DFT results

Crystal, Space group, System, Functional, Calculated minimum direct band gap [eV], experiment
CdI2-type hafnium(IV) selenide, -, "(0001) biaxial strain, ε = -3.6%", HSE06+D3(BJ), 1.851, "unstrained HfSe2 (1T, P-3m1): smallest direct gap 2.02 eV (reflectivity)"
lithium metaborate (LiBO2), "I-42d, No. 122", -, HSE12s, 9.640, LiBO2 (P21/c): optical gap 7.56 eV (vacuum-UV transmission cutoff)
ZrSiC2, "P3m1, No. 156", -, SCAN+rVV10, 1.105, -
KRb3Pd2H4, "Amm2, No. 38", uniaxial strain ∥ [010]: -0.8%, DD-RSH-CAM, 2.650, -
MgGeP2O8, "C2/m, No. 12", uniaxial strain ∥ [001]: +1%, r2SCAN-L, 3.797, -
GaPSe4, P-42c, -, HSE06+D3, 2.841, -
ramsdellite titanium(IV) oxide, -, -, LDA, 2.625, "TiO2 (anatase, I41/amd): smallest direct gap 3.5 eV"
Mg2HfO4, "Fd-3m, No. 227", P = 12 GPa, DD-PBE0, 7.750, -